triclinic AgInTeSe in No. 1 (P1 ordering, 58% unlike pairs) was studied in GGA-PBEsol, where its volume equals 30 Å³/atom.

indium monotelluride-II (+2.4% axial strain in the [111] direction) was studied in r²SCAN-L, where its volume equals 31 Å³/atom. In the lab, unstrained InTe (Fm-3m) shows a volume of 29.22 Å³/atom (diffraction).

Within GGA-PBEsol, tetragonal Nb$_2$CoIrNi$_8$ in No. 115 is found to have a total magnetic moment per atom of 0.2 μB per atom.

TiCoGe in P-62m was studied in GGA-PBEsol, where its total magnetic moment per atom equals 0.0 μB per atom.

orthorhombic Ag$_3$Pd$_3$InSb in No. 44 ((010) biaxial strain, ε = -1.2%) was studied in r²SCAN+SOC, where its DOS near E$_F$ (about ±0.2 eV) equals 0.361 states/eV per atom.

ScCoNiGe2 in I-4m2 was studied in OFR2 (remark: doubtful: it includes the strain energy of another functional's geometry), where its ΔH$_f$ equals -0.6 eV per atom.

Within r²SCAN, monoclinic ordered PbMg$_3$Se$_{3.5}$S$_{0.5}$ in No. 8 is found to have a ΔH$_f$ of -1.2 eV per atom.

B2 MnRh (↑↑ spin arrangement) was studied in r²SCAN, where its volume equals 14 Å³/atom. Experiment gives MnRh (Pm-3m) a volume of 14.10 Å³/atom (diffraction).

rhombohedral LiVC$_2$O$_6$ in No. 148 was studied in PET-OMat-S (machine-learned potential), where its G$_H$ equals 41.31 GPa, its Young's modulus E in the Hill approximation equals 103.8 GPa, its C11 equals 187.1 GPa, its C12 equals 49.22 GPa, its C13 equals 25.02 GPa and its C33 equals 102.5 GPa.

trigonal BaScRhO$_6$ in No. 149 was studied in r²SCAN (remark: doubtful), where its mean NN distance equals 2.010 Å and its average of the 6 shortest interatomic distances from the Rh site equals 1.903 Å.

Within r²SCAN+D3(BJ), triclinic C$_5$H$_5$N$_3$Te in No. 2 (remark: doubtful) is found to have an orientationally averaged effective hole mass (harmonic average) of 2.703 m_e.

bcc argon in No. 229 was studied in HSE06+D3 (remark: doubtful), where its orientationally averaged effective hole mass (harmonic average) equals 3.574 m_e.

tetragonal Co$_2$PdFe$_4$ in No. 107 ((110) biaxial strain, ε = +0.8%) was studied in r²SCAN, where its volume equals 12 Å³/atom.

Within rSCAN, orthorhombic ordered Mg$_3$Si$_{0.5}$Ge$_{1.5}$ in No. 71 is found to have a computed band gap of 0.0 eV.

Ga2SiO5 in Cmcm was studied in r²SCAN, where its ΔH$_f$ equals -2.3 eV per atom.

monoclinic Pb$_2$H$_2$Cl$_4$ in No. 14 was studied in rMS-RPBEl, where its orientationally averaged effective hole mass (harmonic average) equals 1.325 m_e.

rhombohedral Ag$_2$CuAl$_4$ in No. 166 was studied in GGA-PBEsol, where its volume equals 16 Å³/atom.

Within LAK, rhombohedral SrSnZr$_2$O$_6$ in No. 146 (at p = 4 GPa) is found to have a computed min. direct gap of 3.492 eV.

In2AlGaSe4 in P1 (-0.8% biaxial strain in the (010) plane) was studied in HSE, where its computed band gap equals 0.7 eV.

Within r²SCAN, rhombohedral CdAl$_4$Sb$_4$Se in No. 160 (-2.4% axial strain in the [11$\bar{2}$0] direction) is found to have a computed min. direct gap of 1.065 eV.

Within WC, trigonal ordered Mg$_{0.5}$Zn$_{0.5}$Se$_{0.75}$Te$_{0.25}$ in No. 156 (remark: doubtful: it includes the strain energy of another functional's geometry) is found to have a ΔH$_f$ of -0.8 eV per atom.

trigonal Ca$_2$In$_6$Cd in No. 164 was studied in OFR2 (remark: doubtful: it includes the strain energy of another functional's geometry), where its ΔH$_f$ equals -0.3 eV per atom.

orthorhombic RhAl$_5$Ir$_3$ in No. 44 was studied in MACE-MPA-0 (machine-learned potential), where its ΔH$_f$ equals -0.8 eV per atom.

Within rVV10, trigonal Rh$_5$Co in No. 164 ((0001)-plane biaxial strain: +1%, cell clamped out of plane) is found to have a DOS near E$_F$ (about ±0.2 eV) of 1.474 states/eV per atom, a near-E$_F$ spin polarization of -8.84 %, a largest atomic spin magnetic moment of 1.833 μ_B, an orbital part of the moment on the most strongly magnetic element of 0.117 μ_B, a strain energy per atom of 4.974 meV/atom and a half-trace of the in-plane stress tensor (compression negative) of 5.430 GPa.